1. rhombohedral HfV2O7 (hafnium pyrovanadate) (R-3m): r2SCAN meta-GGA atomic volume 19.6 A^3/atom [experimental value: HfV2O7 (Pa-3): volume 16.77 Å³/atom (diffraction)]
2. tetragonal K2ZnO2 (I4/mmm): revTPSS atomic volume 20.5 A^3/atom
3. tetragonal AcNi2Sb2 (P4mm): r2SCAN meta-GGA atomic volume 23.3 A^3/atom
4. BaRh2Sb2 (Pnma): r2SCAN+rVV10 atomic volume 24.5 A^3/atom
5. monoclinic Au2SiS3 (P21/c): r2SCAN+rVV10 atomic volume 24.8 A^3/atom
6. rhombohedral Au3AlO2 (R-3m): r2SCAN meta-GGA atomic volume 13.3 A^3/atom
7. orthorhombic MnFe5Co6 (Immm): r2SCAN meta-GGA atomic volume 11.5 A^3/atom
8. tetragonal Pt5Ge4 (I4/m): DFT (PBEsol) atomic volume 17.5 A^3/atom